DFT results

Task: estimate the HSE06 result for InMg2AgSe4 (Cm).
Answer: volume 27.3 Å³/atom

Task: estimate the HSEsol result for AgCuAl2Te4 (I-4).
Answer: volume 28.2 Å³/atom

Task: estimate the r²SCAN+rVV10 result for K2PbBi2 (C2/m).
Answer: volume 37.8 Å³/atom

When GaZn2CuS4 (I-42m) is measured, the volume is 19.03 Å³/atom (299 K, diffraction).
Task: estimate the HSE06 result for GaZn2CuS4 (Cm).
Answer: volume 19.5 Å³/atom

Task: estimate the r2SCAN result for Tb16IrP15 (Im-3m).
Answer: volume 23.2 Å³/atom

Task: estimate the r2SCAN result for La2Au3Ge (Fmmm).
Answer: volume 24.1 Å³/atom

Task: estimate the r²SCAN+rVV10 result for Ba2ZnMoO6 (Fm-3m).
Answer: volume 13.2 Å³/atom

Q: What does r2SCAN give for AgCu4Pr (F-43m)?
A: The volume is 15.7 Å³/atom.

Measurements on VO2 (P21/c) find a volume of 9.79 Å³/atom (diffraction).
Task: estimate the r2SCAN result for VO2(M1) (P21/c).
Answer: volume 9.7 Å³/atom

Task: estimate the r²SCAN+rVV10 result for stannite-type ZnCu2GeTe4.
Answer: volume 26.8 Å³/atom

Task: estimate the r²SCAN+D4 result for SiXe15N16H16O48F32 (Cm).
Answer: volume 14.5 Å³/atom

In the lab, FeCsF3 (P63/mmc) shows a volume of 16.31 Å³/atom (diffraction).
Q: What does r²SCAN+U give for FeCsF3 (C2/c)?
A: The volume is 16.3 Å³/atom.

Q: What does r²SCAN+rVV10 give for Ag4Cd (I4/m)?
A: The volume is 17.4 Å³/atom.

Task: estimate the r2SCAN result for MnTe8S6O29(SO3) (P1).
Answer: volume 15.3 Å³/atom

Task: estimate the r2SCAN result for Sr5O4 (I4/m).
Answer: volume 20.1 Å³/atom

Q: What does r²SCAN+rVV10 give for GaZnNi (P4/nmm)?
A: The volume is 12.6 Å³/atom.

Q: What does r2SCAN give for AlFeTi (Amm2)?
A: The volume is 14.3 Å³/atom.

Q: What does r2SCAN give for BiSc4S2 (Pnma)?
A: The volume is 20.8 Å³/atom.

Task: estimate the r2SCAN result for SnAg3Mg4 (R-3m).
Answer: volume 19.3 Å³/atom

Task: estimate the r2SCAN result for U2CoAl4Ge2 (I4/mmm).
Answer: volume 18.8 Å³/atom

Task: estimate the HSE06 result for Ca2V3O8 (C2/m).
Answer: volume 12.0 Å³/atom

Q: What does r2SCAN give for Zr3Er4O12 (P-1)?
A: The volume is 12.9 Å³/atom.

Experimentally, WO3 (P21/c) has a volume of 13.24 Å³/atom (diffraction).
Q: What does HSE06 give for tungsten(VI) oxide (WO3) (Pbcm)?
A: The volume is 13.9 Å³/atom.

Experiment gives Mg2SiO4 (Pnma) a volume of 10.37 Å³/atom (295 K, diffraction).
Task: estimate the r2SCAN result for forsterite (magnesium orthosilicate) (nonmagnetic calculation).
Answer: volume 10.3 Å³/atom

Q: What does r2SCAN give for Al2Ca3P4 (C2/c)?
A: The volume is 22.3 Å³/atom.

Task: estimate the r²SCAN+D4 result for TaSe (R-3m).
Answer: volume 21.3 Å³/atom

Task: estimate the r2SCAN result for MgScB (P-3m1).
Answer: volume 16.7 Å³/atom

Task: estimate the r2SCAN result for In5Ag3Ca2 (Cmc21).
Answer: volume 23.7 Å³/atom

Q: What does r²SCAN+U give for CuCrF6 (R-3)?
A: The volume is 11.1 Å³/atom.

Task: estimate the HSE06 result for PtSiS (Pca21).
Answer: volume 16.1 Å³/atom

Q: What does r2SCAN give for Bi3RhMn (Cmmm)?
A: The volume is 25.9 Å³/atom.

Task: estimate the r2SCAN result for Pb4Ag (Ccce).
Answer: volume 29.1 Å³/atom